Li₂O₉Pt₂Ti₂ (#165) by r²SCAN -> V/N 10.4 Å³ per atom
MgHfBi2 (P-3m1) by r²SCAN -> V/N 27.2 Å³ per atom
K2W6Se3S3 (P-3) by r²SCAN+rVV10 -> V/N 21.8 Å³ per atom
FrPrF4 (Pnma) by r²SCAN+rVV10 -> V/N 17.9 Å³ per atom
As₄Be₈CdKNi₁₂ (#47) by r²SCAN -> V/N 12.8 Å³ per atom
SbSnTa₆W₅ (#99) by PBEsol -> V/N 18.0 Å³ per atom
C₃MgN₂Ti₄ (#12) by r²SCAN -> V/N 10.0 Å³ per atom
CaO₃Rh (#55) by r²SCAN -> V/N 11.3 Å³ per atom
Be31InPTe31 (P1) by r²SCAN -> V/N 22.8 Å³ per atom
Ga₂O₉Y₄ (#14) by r²SCAN+rVV10 -> V/N 13.9 Å³ per atom
CsNO3 (Pmmn) by r²SCAN+rVV10 -> V/N 16.7 Å³ per atom [measured: CsNO3 (P31): volume 18.00 Å³/atom (diffraction)]
ThPt3Be2 (P6/mmm) by PBEsol -> V/N 15.2 Å³ per atom
platinum monogermanide (#194) by revTPSS -> V/N 16.9 Å³ per atom [measured: PtGe (Pnma): volume 16.08 Å³/atom (diffraction)]
Ti17Ta3PtAu11C16 (Cm) by r²SCAN -> V/N 12.8 Å³ per atom
LiTe₅Y (#63) by r²SCAN -> V/N 36.1 Å³ per atom
CaHf₃N₄ (#194) by r²SCAN -> V/N 12.2 Å³ per atom
Cu3Au-type Ir₃Sc by r²SCAN -> V/N 15.0 Å³ per atom
Ca3Hf5C5O3 (P4/mmm) by r²SCAN -> V/N 12.9 Å³ per atom
Mo₂O₁₂V₂W (#14) by r²SCAN+rVV10 -> V/N 16.0 Å³ per atom
AsBiO₃ (#14) by r²SCAN -> V/N 17.0 Å³ per atom
Ge2V2O7 (C2/c) by r²SCAN+U -> V/N 12.7 Å³ per atom
KTbGeSeS3 (P212121) by PBEsol -> V/N 25.7 Å³ per atom
gallium(III) sulfide (#44) by r²SCAN -> V/N 21.9 Å³ per atom [measured: Ga2S3 (Cc): volume 21.34 Å³/atom (294 K, diffraction)]
Be₄HgTe₅ (#115) by r²SCAN+rVV10 -> V/N 24.6 Å³ per atom